crystal & space group & system & method & remark & cell volume per atom [Å3/atom] & measured \\
\hline
SnSi4C3Ge2 & P3m1, no. 156 & 2.5 GPa & PET-MAD-S 1.6 (machine-learned potential) & - & 15.0 & - \\
KBiZr2O6 & C2/m, no. 12 & under biaxial strain of +1.5% in the (010) plane & MACE-MPA-0 (machine-learned potential) & - & 19.3 & - \\
Hf2SnSiO8 & I-4m2, no. 119 & under biaxial strain of -1.5% in the (110) plane & PET-OMAD-S (machine-learned potential) & - & 11.7 & - \\
NbP & P-6m2, no. 187 & - & PET-OMat-S (machine-learned potential) & - & 16.2 & - \\
IrPt7 & Cmmm, no. 65 & under biaxial strain of -1.5% in the (001) plane & DFT (PBEsol) & - & 14.7 & - \\
Li3AgCl3Br & I4mm & +1% uniaxial strain along [110] & PBE+D3 & - & 19.3 & - \\
InGaAs2 & Pmmn, no. 59 & - & PET-OMat-S (machine-learned potential) & doubtful: it relaxed to a cell whose proportions differ from the given one's by over 8% & 25.8 & - \\
SbNbC2 & P63mc & at 1 GPa & r2SCAN+D3(BJ) & - & 18.1 & - \\
InGa2N3 & Cm & -2% uniaxial strain along [010] & DFT (PBEsol) & - & 12.5 & - \\
Nb & I4/mmm, no. 139 & - & MACE-MPA-0 (machine-learned potential) & - & 18.4 & Nb (Im-3m): volume 18.07 Å³/atom (diffraction) \\
CsCl-type CoSi & Pm-3m & - & PET-OMat-S (machine-learned potential) & - & 10.8 & - \\
Cu2FeSnS4 & Fmm2, no. 42 & under biaxial strain of +3% in the (100) plane & DFT-LDA & - & 18.9 & unstrained Cu2FeSnS4 (P-42m): volume 19.84 Å³/atom (diffraction) \\
ZrTi3Si2Ge2 & Pmm2, no. 25 & 4 GPa & DFT-LDA & - & 14.9 & - \\
MnTe & P63/mmc & at 6 GPa & DFT (PBEsol) & - & 18.6 & MnTe (P63/mmc) at ambient pressure: volume 24.89 Å³/atom (diffraction) \\
WNbSe2Te2 & P3m1, no. 156 & - & rev-vdW-DF2 & - & 23.6 & - \\
Ni6CuAl & P4/mmm, no. 123 & - & EAM (force field) & - & 11.5 & - \\